Calculated properties

SrPbHf2O6 (Imm2) / SevenNet-0+D3(BJ) (machine-learned potential) / volume: 13.8 Å³ per atom
Ag-Sn compound Ag7Sn (Fm-3m, no. 225) / r²SCAN+SOC / volume: 18.0 Å³ per atom
Zr-In compound ZrIn3 (I4/mmm, no. 139), +2.4% biaxial strain in the (001) plane, other dimensions held / r²SCAN+D3(BJ)-ATM / density of states within about 0.2 eV of the Fermi level: 0.374 states/eV per atom / mean Fermi velocity: 6.256 10⁵ m/s / energy relative to the unstrained cell: 17.06 meV/atom / mean in-plane stress, positive in tension: 4.756 GPa
lanthanum silver sulfide La5AgS8 (I-4, no. 82) / PET-OMat-S+D3(BJ) (machine-learned potential) / volume: 22.8 Å³ per atom
wurtzite MnO / DFT-HSE06 (remark: not the ground state; without LO-TO splitting) / highest zone-center phonon frequency: 468 cm⁻¹ [experiment: MnO (Fm-3m): highest zone-centre phonon 267 cm⁻¹ (295 K, infrared reflectivity)]
InAlSTe (Pm, no. 6), +0.5% biaxial strain in the (001) plane / DFT-PBEsol / lattice constant a: 4.712 Å / lattice constant b: 4.060 Å / lattice constant c: 10.75 Å / density: 4.868 g/cm³ / mean distance to the nearest neighbour: 2.545 Å / shortest distance from Al to its first shell of neighbours: 2.302 Å
Lu2TeH4 (R-3m) / MACE-MPA-0 (machine-learned potential) / formation energy: -0.82 eV per atom
K2Na2SiO4 (C2/m, no. 12) / SevenNet-l3i5+D3(BJ) (machine-learned potential) / volume: 13.2 Å³ per atom
cadmium aluminum bismuth telluride CdAlBiTe (R3m, no. 160) / DFT-r2SCAN (remark: without LO-TO splitting) / highest zone-center phonon frequency: 297 cm⁻¹
Sc4Bi2AsTe (Cmmm, no. 65) / HISS (remark: without LO-TO splitting) / highest zone-center phonon frequency: 267 cm⁻¹
In2NP (Pmn2_1, no. 31) / PET-OMAD-S (machine-learned potential) / formation energy: 0.02 eV per atom
tantalum antimonide Ta3Sb (Pm-3m, no. 221) / BEEF-vdW / theoretical band gap: 0.00 eV [experiment: Ta3Sb (Pm-3n): band gap 0 eV (a metal, no gap)]
titanium cobalt silicide TiCoSi (P-62m, no. 189), +2.4% uniaxial strain along [11-20], other dimensions held / DFT (LDA) / density of states within about 0.2 eV of the Fermi level: 0.785 states/eV per atom / energy relative to the unstrained cell: 7.608 meV/atom / uniaxial stress, positive in tension: 7.656 GPa
Hf-Ru-Co compound Hf4RuCo (I422, no. 97) / SOGGA / formation energy: -0.34 eV per atom
iron gallium silicide FeGaSi (F-43m, no. 216), on the lattice of FeGaGe / PET-OMat-S (machine-learned potential) / lowest optical phonon at the zone centre (negative if imaginary): 193.8 cm⁻¹
IrNiSn4 (P4/mmm) / BEEF-vdW / density of states within about 0.2 eV of the Fermi level: 0.402 states/eV per atom
Mg-Sc-Ni compound Mg2Sc2Ni (I4/mmm, no. 139), +2% biaxial strain in the (001) plane / DFT (LDA) / volume: 19.3 Å³ per atom
barium copper arsenide BaCuAs2 (Cmcm, no. 63), -1.5% biaxial strain in the (001) plane, other dimensions held / DFT-PBEsol / density of states within about 0.2 eV of the Fermi level: 0.326 states/eV per atom / energy relative to the unstrained cell: 5.055 meV/atom / mean in-plane stress, positive in tension: -2.543 GPa
sodium molybdenum bromide Na2MoBr6 (R-3, no. 148), -4.5% uniaxial strain along [11-20], other dimensions held / rVV10 / net magnetic moment: 0.22 μB per atom
ScCoFeGe2 (I-4m2) / DFT-HSE06 / lowest optical phonon at the zone centre (negative if imaginary): 135.2 cm⁻¹
MgK2ZnH4F2 (I4/mmm, no. 139) / PET-MAD-S 1.6 (machine-learned potential) / elastic Debye temperature: 462.1 K
LuIrF6 (R-3) / DFT-r2SCAN (remark: doubtful) / mean electron effective mass: 1.70 electron masses
W-Ru-Cu compound WRu2Cu (P4/mmm, no. 123), on the lattice of WPt2Cu / DFT (LDA) (remark: doubtful) / mean Fermi velocity: 3.647 10⁵ m/s
Cs3PS3 (R3m, no. 160), -0.75% uniaxial strain along [1-100] / DFT (LDA) / energy relative to the unstrained cell: 0.158 meV/atom / uniaxial stress, positive in tension: -0.175 GPa